Simulation summary

## ordered Pt2AgSe1.5S1.5 (P3m1, trigonal)
DFT (r2SCAN) results
volume per atom: 19.8 Å³ per atom

## Ba3Sr2CaPd3Ag3 (C2)
HISS results
volume per atom: 31.7 Å³ per atom

## Ni4CuSn (C2/m)
DFT-PBEsol results
volume per atom: 11.9 Å³ per atom

## PdCoTi4 (P4/mmm, tetragonal)
DFT (r2SCAN) results
volume per atom: 15.2 Å³ per atom

## BaMgInGa3 (P3m1)
SOGGA11 results
volume per atom: 26.9 Å³ per atom

## TiNb3C2N2 (I4/mmm)
DFT (r2SCAN) results
volume per atom: 10.7 Å³ per atom

## Zn6Hg4Cd2Te9Se3 (Fmm2, orthorhombic)
MACE-MPA-0 (machine-learned potential) results
volume per atom: 31.6 Å³ per atom

## roterbärite (BiPdCuSe3)
DFT (r2SCAN) results
volume per atom: 23.1 Å³ per atom
expt.: volume 22.66 Å³/atom (diffraction)